RhPb (Pm-3m) by r²SCAN+rVV10 → formation energy per atom 0.07 eV per atom; vs experiment: RhPb (P6/mmm): formation enthalpy -33 kJ/mol (high-temperature direct synthesis calorimetry)
orthorhombic Ni4SiP (Pmn2_1) by r²SCAN → formation energy per atom -0.49 eV per atom
Ru2RhP2 (P-3m1) by r²SCAN → formation energy per atom -0.67 eV per atom
perovskite NaSbO3 (Pnma) by r²SCAN → formation energy per atom -1.74 eV per atom
hexagonal BiCuSe2 (P6_3mc) by r²SCAN+rVV10 → formation energy per atom -0.31 eV per atom; vs experiment: BiCuSe2 (phase not stated): formation enthalpy -105.9 kJ/mol (298 K, EMF)
rhombohedral MoAl5 (R-3c) by r²SCAN → formation energy per atom -0.26 eV per atom
Tb5Ni2Bi (I4/mcm) by r²SCAN → formation energy per atom -0.51 eV per atom
trigonal PbCuI3 (P3m1) by r²SCAN+rVV10 → formation energy per atom -0.47 eV per atom
tetragonal K2Ba2Ta3O10 (I4/mmm) by r²SCAN → formation energy per atom -3.01 eV per atom
hexagonal Os3IrB4 (P-6m2) by r²SCAN → formation energy per atom -0.23 eV per atom
Rb2BaO2 (P-3m1) by r²SCAN+rVV10 → formation energy per atom -1.76 eV per atom
trigonal Cs3Bi2Cl9 (P-3m1) by r²SCAN+rVV10 → formation energy per atom -1.79 eV per atom
orthorhombic La2Rh3Si5 (Ibam) by r²SCAN → formation energy per atom -1.00 eV per atom
triclinic RuB4S4 (P1) by r²SCAN → formation energy per atom -0.18 eV per atom
PbBiVO5 (C2/m) by r²SCAN+rVV10 → formation energy per atom -1.96 eV per atom
tetragonal OsIr3Al4 (I4/mmm) by r²SCAN → formation energy per atom -0.95 eV per atom
rhombohedral KCa2CuCl6 (R3) by rev-vdW-DF2 → formation energy per atom -2.05 eV per atom
tetragonal BaPtGe3 (I4mm) by r²SCAN+rVV10 → formation energy per atom -0.70 eV per atom
Pd4In (I4/m) by r²SCAN → formation energy per atom -0.41 eV per atom
tetragonal YOI (P4/nmm) by HSE06+D3 → formation energy per atom -2.99 eV per atom
O3-NaTiO2 by GGA-PBE → formation energy per atom -2.44 eV per atom
tetragonal KCu5Te4 (I4mm) by r²SCAN+rVV10 → formation energy per atom -0.26 eV per atom
cubic CoAcO3 (Pm-3m) by r²SCAN → formation energy per atom -2.52 eV per atom
tetragonal TaNbC2 (I4_1/amd) by r²SCAN → formation energy per atom -0.67 eV per atom
In(OH)2F (Cc) by r²SCAN → formation energy per atom -1.67 eV per atom
CaMgSn2O6 (R3) by r²SCAN+rVV10 → formation energy per atom -2.43 eV per atom
monoclinic Tb2YNi2 (C2/m) by r²SCAN → formation energy per atom -0.33 eV per atom
rhombohedral SnSiO3 (R-3) by r²SCAN+rVV10 → formation energy per atom -2.36 eV per atom
rhombohedral Ni3S2 (R32) by GGA-PBE → formation energy per atom -0.37 eV per atom; vs experiment: formation enthalpy -216 kJ/mol (298.15 K, high-temperature oxide-melt solution calorimetry)
orthorhombic BaPtZn (Pnma) by r²SCAN+rVV10 → formation energy per atom -0.67 eV per atom
tetragonal TiPd (P4/mmm) by r²SCAN+rVV10 → formation energy per atom -0.55 eV per atom
cubic Ti3WC4 (Pm-3m) by r²SCAN → formation energy per atom -0.78 eV per atom